{"formula": "AgLaMg₄", "sg": "P4/mmm, tetragonal", "xc": "AM05", "volume [Å³/atom]": 23.1}
{"formula": "CHf₂", "sg": "P3̄m1, trigonal", "xc": "HSE06", "volume [Å³/atom]": 16.6}
{"formula": "CaMgO₈Ti₄", "sg": "Amm2, orthorhombic", "xc": "MACE-MPA-0 (machine-learned potential)", "volume [Å³/atom]": 10.6}
{"formula": "Ca₃MgO₄", "sg": "Pmmm, orthorhombic", "xc": "PBEsol", "volume [Å³/atom]": 12.6}
{"formula": "MgZnSe2", "sg": "I-42d", "xc": "PBEsol", "volume [Å³/atom]": 24.2}
{"formula": "AlB2-type VB2", "sg": "P6/mmm", "lab value": "volume 7.93 Å³/atom (295 K, diffraction)", "xc": "LDA", "volume [Å³/atom]": 7.5}
{"formula": "MnPt₈", "sg": "I4/mmm, tetragonal", "xc": "PBEsol", "volume [Å³/atom]": 14.8}
{"formula": "CoIr₃Sb₄Te₄", "sg": "R3, rhombohedral", "xc": "HSE06", "volume [Å³/atom]": 21.5}
{"formula": "CaAlAs", "sg": "I4/mmm", "xc": "PBEsol", "volume [Å³/atom]": 20.9}
{"formula": "ordered Mg₀.₅Zn₀.₅S₀.₂₅Te₀.₇₅", "sg": "Pm, monoclinic", "xc": "PET-OMat-S (machine-learned potential)", "volume [Å³/atom]": 29.3}
{"formula": "In2AlN3", "sg": "I-4m2", "xc": "PET-OMat-S (machine-learned potential)", "volume [Å³/atom]": 14.1}
{"formula": "BiClI₅In₂K", "sg": "P1, triclinic", "xc": "LDA", "remark": "doubtful: it relaxed to a cell whose proportions differ from the given one's by over 8%", "volume [Å³/atom]": 40.0}
{"formula": "Au3Ni2In", "sg": "P-6m2", "xc": "AM05", "volume [Å³/atom]": 15.4}
{"formula": "CdLaMgSc", "sg": "Imm2, orthorhombic", "xc": "HSE06", "volume [Å³/atom]": 26.9}
{"formula": "NiIr3Co4", "sg": "C222", "xc": "PET-OMat-S (machine-learned potential)", "volume [Å³/atom]": 12.2}
{"formula": "wolframite-type indium tantalate", "case": "uniaxial strain ∥ [010]: +0.5%", "lab value": "unstrained InTaO4 (P2/c): volume 11.98 Å³/atom (diffraction)", "xc": "PET-MAD-S 1.6 (machine-learned potential)", "volume [Å³/atom]": 12.0}
{"formula": "RhSnTa", "sg": "F4̄3m, cubic", "xc": "PET-MAD-S 1.6 (machine-learned potential)", "volume [Å³/atom]": 19.4}
{"formula": "1T-platinum diselenide", "lab value": "volume 20.18 Å³/atom (diffraction)", "xc": "vdW-DF2", "volume [Å³/atom]": 25.1}
{"formula": "CdCl₆Na₂Sr", "sg": "Fm3̄m, cubic", "xc": "MACE-MPA-0 (machine-learned potential)", "volume [Å³/atom]": 32.1}
{"formula": "ordered Ge₀.₅Si₂Sn₀.₅C₂", "sg": "I4̄, tetragonal", "xc": "mBEEF", "volume [Å³/atom]": 13.0}
{"formula": "Ni₂Sn₃", "sg": "P6₃/mmc, hexagonal", "xc": "MS2", "volume [Å³/atom]": 18.2}
{"formula": "LiO₈Ta₃", "sg": "Cm, monoclinic", "lab value": "LiO8Ta3 (C2/c): volume 11.41 Å³/atom (diffraction)", "xc": "r2SCAN", "volume [Å³/atom]": 13.3}
{"formula": "calcium cyanamide", "sg": "C2/m, monoclinic", "lab value": "CaCN2 (R-3m): volume 14.54 Å³/atom (diffraction)", "xc": "LDA", "volume [Å³/atom]": 13.7}
{"formula": "InAl3AsP3", "sg": "Amm2", "xc": "r2SCAN", "volume [Å³/atom]": 22.3}